DFT results

compound & space group & case & measured & theory & V/N [Å³ per atom] \\
\hline
In6PSb5 & C222 & at 1 GPa & - & PBEsol & 32.2 \\
TaSi3C4 & R3m & - & - & GFN1-xTB (tight binding) & 11.9 \\
NbSrNO2 & P4mm & - & - & AM05 & 13.7 \\
Co3Ir5 & P4/mmm & - & - & r2SCAN & 13.1 \\
Ba3Ca3Bi2SbH3 & R32 & - & - & SevenNet-0 (machine-learned potential) & 30.3 \\
TiV3 & P4/mmm & - & - & vdW-DF3-opt1 & 13.8 \\
magnesium chloride (MgCl2) & P63mc & - & MgCl2 (P-3m1): volume 22.68 Å³/atom (diffraction) & PET-OMAD-S+D3(BJ) (machine-learned potential) & 21.0 \\
PbCdSn2Se4 & P2/m & +1.6% biaxial strain in the (001) plane & - & LDA & 25.5 \\
In2GaLa3 & P4/mmm & - & - & HSE06 & 29.5 \\
Zr2Ti2AsSb & I4mm & - & - & PBEsol & 18.6 \\
ZnMg6Se3Te4 & R3m & - & - & r2SCAN & 29.7 \\
La2Sr2O2Te3 & C2/m & - & - & r2SCAN & 29.9 \\
AlInLa2 & P4/mmm & - & - & r2SCAN+D3(BJ) & 28.8 \\
fcc Ir & Fm-3m & -2.25% uniaxial strain along [111] & unstrained Ir (Fm-3m): volume 14.15 Å³/atom (diffraction) & MEAM (force field) & 14.0 \\
CdMgSe2 & Cm & - & - & PBEsol & 27.1 \\
TaRu2Ag & I-4m2 & - & - & r2SCAN+rVV10 & 15.0 \\